With DFT (LDA), we obtain for Mo3Ni (Pm-3m) a formation enthalpy of 0.08 eV per atom. With DFT-PBE, we obtain for PtCoNi2Ge2Si2 (Pm) (remark: doubtful: it includes the strain energy of another functional's geometry) a formation enthalpy of -0.39 eV per atom. Calculations on Pt8GeSi7 (Pm) with DFT (r2SCAN) yield a formation enthalpy of -0.66 eV per atom. With PET-MAD-S 1.6 (machine-learned potential), we obtain for In2Ga2N3Sb (Pm) a formation enthalpy of -0.06 eV per atom. With DFT-PBE, we obtain for CoAl2Ni (Cm) (remark: doubtful: it includes the strain energy of another functional's geometry) a formation enthalpy of -0.51 eV per atom. With PET-MAD-S 1.6 (machine-learned potential), we obtain for Pb3Se2Te (Immm) a formation enthalpy of -0.62 eV per atom. With DFT-PBEsol, we obtain for AgCoSn (I4/mmm) a formation enthalpy of 0.19 eV per atom. Experimentally, HfSiO4 (I41/amd) has a formation enthalpy of -2050 kJ/mol, or -3.542 eV/atom (powder, 298 K, drop solution calorimetry). Calculations on HfSiO4 (R-3m) with DFT-PBE yield a formation enthalpy of -3.09 eV per atom. With PBE+U, we obtain for Mn11HgO16 (C2) a formation enthalpy of -1.94 eV per atom. Calculations on InPbTe (R-3m) with rev-vdW-DF2 yield a formation enthalpy of -0.03 eV per atom. Calculations on a sheet of TiSn2S6 with SevenNet-0 (machine-learned potential) yield a formation enthalpy of -0.70 eV per atom. With WC, we obtain for HgZnTe2 (P3m1) a formation enthalpy of -0.25 eV per atom. Calculations on TaTi2C2N (P-3m1) with TPSS (remark: doubtful: it includes the strain energy of another functional's geometry) yield a formation enthalpy of -1.21 eV per atom. With DFT (LDA), we obtain for Sn2SbVO6 (Pmm2) (remark: doubtful: it includes the strain energy of another functional's geometry) a formation enthalpy of -1.72 eV per atom. Calculations on Sn5SSe2Te2 (Imm2) with DFT-PBEsol yield a formation enthalpy of -0.35 eV per atom. With MACE-MPA-0 (machine-learned potential), we obtain for MgZnAl4Se8 (F-43m) a formation enthalpy of -0.89 eV per atom. Calculations on In2Ga2AlAs5 (C2) with PBEsol+D3(BJ) (remark: doubtful: it includes the strain energy of another functional's geometry) yield a formation enthalpy of -0.22 eV per atom. With DFT-PBE, we obtain for MnCo3 (C2/m) a formation enthalpy of 0.09 eV per atom. Calculations on BaMn2As2O10 (Fddd) with PBE+U yield a formation enthalpy of -1.92 eV per atom. Calculations on Pd5PbSn (R3m) with DFT-PBE yield a formation enthalpy of -0.26 eV per atom. With DFT (r2SCAN), we obtain for Sr4Al2PN (Amm2) a formation enthalpy of -0.48 eV per atom. Calculations on a sheet of ReSTe with DFT-PBE yield a formation enthalpy of -0.01 eV per atom. Calculations on TaW5Mo2 (Pm) with DFT (r2SCAN) (remark: doubtful: it includes the strain energy of another functional's geometry) yield a formation enthalpy of -0.04 eV per atom. With RPBE, we obtain for WMo3Se4Te4 (P3m1) (remark: doubtful: it includes the strain energy of another functional's geometry) a formation enthalpy of -0.28 eV per atom.